Task: estimate the MACE-MPA-0 (a learned potential that was trained on PBE), at its own relaxed structure and not DFT's result for tetragonal TiAu2 (I4/mmm, tetragonal).
Answer: formation energy from the elements -0.4 eV atom⁻¹

Experimentally, Tl2Te (C2/c) has a formation enthalpy of -19.2 kcal/mol (298 K).
Task: estimate the AM05 result for monoclinic Tl2Te (dithallium telluride) (C2/c, monoclinic).
Answer: formation energy from the elements -0.3 eV atom⁻¹

Task: estimate the HSE result for chalcopyrite silver aluminium telluride.
Answer: formation energy from the elements -0.5 eV atom⁻¹

Task: estimate the r2SCANh result for MgGa2S4 (C2/c).
Answer: formation energy from the elements -1.1 eV atom⁻¹

Q: What does B3LYP give for argyrodite-type Ag8SiS6 (Pna21, orthorhombic) (remark: it relaxed far from the starting structure)?
A: The formation energy from the elements is -0.3 eV atom⁻¹.

As measured, SmRh2 (Fd-3m) has a formation enthalpy of -197 kJ/mol (by direct synthesis calorimetry).
Task: estimate the vdW-DF2 result for cubic SmRh2 (Fd-3m, cubic).
Answer: formation energy from the elements -0.8 eV atom⁻¹

Measurements on NiGa (Pm-3m) find a formation enthalpy of -89.7 kJ/mol (give or take 0.02, by high-temperature direct synthesis calorimetry).
Task: estimate the vdW-DF3-opt2 result for beta-NiGa.
Answer: formation energy from the elements -0.3 eV atom⁻¹

In experiments on CrSi (P213), the formation enthalpy is -15 kcal/mol (298 K).
Q: What does vdW-DF3-opt2 give for FeSi-type chromium monosilicide?
A: The formation energy from the elements is -0.3 eV atom⁻¹.

Experimentally, Li2Te (Fm-3m) has a formation enthalpy of -355.64 kJ/mol, or -1.2287 eV/atom (298.15 K).
Q: What does r2SCAN, corrected for spin-orbit coupling give for antifluorite lithium telluride?
A: The formation energy from the elements is -1.2 eV atom⁻¹.

Task: estimate the HSE06+D3 result for Ba9SrTi10O30 (P4).
Answer: formation energy from the elements -3.4 eV atom⁻¹

Experiment gives Ag2SO4 (Fddd) a formation enthalpy of -715 kJ/mol (orthorhombic, 298 K).
Task: estimate the BLYP result for orthorhombic silver(I) sulfate (Fddd, orthorhombic).
Answer: formation energy from the elements -0.8 eV atom⁻¹

Task: estimate the r²SCAN result for chalcopyrite LiGaTe2 (I-42d).
Answer: formation energy from the elements -0.7 eV atom⁻¹